| Formula | Space group | Theory | K0 [GPa] | measured |
|---|---|---|---|---|
| ScTi₄N₄ | I4/m | DFT-PBEsol | 229 | - |
| ZnIn | P6₃/mmc | r²SCAN+rVV10 | 60 | - |
| Cs₂InSb₂ | Pnma | r²SCAN+rVV10 | 15 | - |
| AlHF₂ | C2/c | DFT-r2SCAN | 41 | - |
| Cr₂ZrVO₆ | R3 | DFT-r2SCAN | 207 | - |
| trititanium pentoxide | C2/m | r²SCAN+U | 138 | - |
| scandium borate | P2₁/c | DFT-r2SCAN | 184 | ScBO3 (R-3c): bulk modulus = 166 GPa (synchrotron powder XRD in a diamond anvil cell at room temperature) |
| SmLu₂Bi₃ | P3̄m1 | DFT-r2SCAN | 59 | - |
| Sr₂Bi₂O₅ | P2₁/m | DFT-r2SCAN | 50 | - |
| MgPd₃B | Pnma | DFT-r2SCAN | 149 | - |
| Sc₂Si₄O₁₁ | C2/c | DFT-r2SCAN | 104 | - |
| Si₂P₂O | P3̄m1 | r²SCAN+rVV10 | 44 | - |